{"compound": "SrVNO2", "space_group": "Ima2", "method": "r2SCAN", "average electron effective mass [m₀]": 0.87}
{"compound": "Ta3NbPt", "space_group": "Cm", "method": "PET-OMat-S (machine-learned potential)", "vt (polycrystal) [km/s]": 2.050, "Debye temperature derived from elastic moduli [K]": 263.6}
{"compound": "CsTaOI3Br", "space_group": "P1", "method": "SevenNet-l3i5+D3(BJ) (machine-learned potential)", "volume [Å³ per atom]": 33.4}
{"compound": "In3P2Sb", "space_group": "I-4m2", "system": "at 2 GPa", "method": "r2SCAN", "volume [Å³ per atom]": 27.8}
{"compound": "dititanium nitride", "space_group": "P-3m1", "system": "on the lattice of Hf2N", "method": "SCAN", "electronic DOS in a window of about ±0.2 eV centered on the Fermi energy [states/eV per atom]": 0.842, "average Fermi velocity [10⁵ m/s]": 2.280}
{"compound": "TaVCo6", "space_group": "Cmmm", "method": "r2SCAN", "remark": "doubtful", "formation enthalpy [eV atom⁻¹]": -0.04}
{"compound": "ordered Sc0.75Ga0.25N", "space_group": "I4/mmm", "system": "at 7.5 GPa", "method": "r2SCAN", "lowest q = 0 optical phonon frequency ν_opt (minus sign if imaginary) [cm-1]": 108.3}
{"compound": "ZrHf3N4", "space_group": "I4/mmm", "method": "r2SCAN+SOC", "electronic DOS in a window of about ±0.2 eV centered on the Fermi energy [states/eV per atom]": 0.294}
{"compound": "Pt4Mg3In5", "space_group": "P-43m", "method": "r2SCAN", "maximum phonon frequency at Γ (simulation cell) [cm-1]": 236.3}
{"compound": "Ra2YMoO6", "space_group": "Fm-3m", "system": "-0.75% biaxial strain in the (001) plane", "method": "r2SCAN+rVV10", "volume [Å³ per atom]": 14.9}
{"compound": "SrRuIrO6", "space_group": "P312", "method": "PBEsol", "elastic tensor component C13 [GPa]": 57.61, "elastic tensor component C33 [GPa]": 88.27, "elastic tensor component C44 [GPa]": 36.05, "largest atomic spin magnetic moment [Bohr magnetons]": 0.666, "ν (Hill average)": 0.333, "polycrystalline longitudinal sound velocity [km/s]": 4.793}
{"compound": "Sr6AlFeO2", "space_group": "Fm-3m", "method": "N12", "volume [Å³ per atom]": 26.2}
{"compound": "BaSrTe2", "space_group": "R-3m", "system": "+3% uniaxial strain along [11-20], other dimensions held", "method": "HSE06", "calculated Eg^dir [eV]": 2.951, "strain energy per atom [meV atom⁻¹]": 5.888, "uniaxial stress σ (positive in tension) [GPa]": 1.547}
{"compound": "Mg6Ga2N", "space_group": "Fm-3m", "method": "MS0", "formation enthalpy [eV atom⁻¹]": -0.28}
{"compound": "RbCd4P2Bi", "space_group": "R-3m", "method": "MACE-MPA-0 (machine-learned potential)", "formation enthalpy [eV atom⁻¹]": -0.16}
{"compound": "CaHgBr2", "space_group": "R-3m", "method": "LDA", "elastic tensor component C44 [GPa]": -1.21}
{"compound": "B4NP2As", "space_group": "Pmm2", "method": "PBEsol", "volume [Å³ per atom]": 10.5}
{"compound": "InScAl6N8", "space_group": "P3m1", "method": "HISS", "calculated Eg^dir [eV]": 3.259}
{"compound": "Be6TeO5", "space_group": "P31m", "method": "PBEsol", "remark": "doubtful", "hole effective mass (harmonic mean over directions) [m₀]": 2.415}
{"compound": "WO3", "space_group": "P21/c", "method": "MS0", "volume [Å³ per atom]": 13.8, "expt.": "WO3 (P4/nmm): volume 13.83 Å³/atom (diffraction)"}
{"compound": "MgBeGe2P4", "space_group": "I-4", "system": "-1.2% biaxial strain in the (001) plane", "method": "r2SCANh", "calculated Eg^dir [eV]": 2.104, "strain energy per atom [meV atom⁻¹]": 2.350, "mean in-plane stress (negative in compression) [GPa]": -1.623}
{"compound": "Sc3AgGa5", "space_group": "P-62m", "method": "HISS+SOC", "calculated energy gap [eV]": 0.00}
{"compound": "Mo3Co3Al2", "space_group": "R32", "method": "PET-OMat-S (machine-learned potential)", "formation enthalpy [eV atom⁻¹]": -0.05}
{"compound": "Sn2Si", "space_group": "P-3m1", "method": "TASK", "electronic DOS in a window of about ±0.2 eV centered on the Fermi energy [states/eV per atom]": 0.084}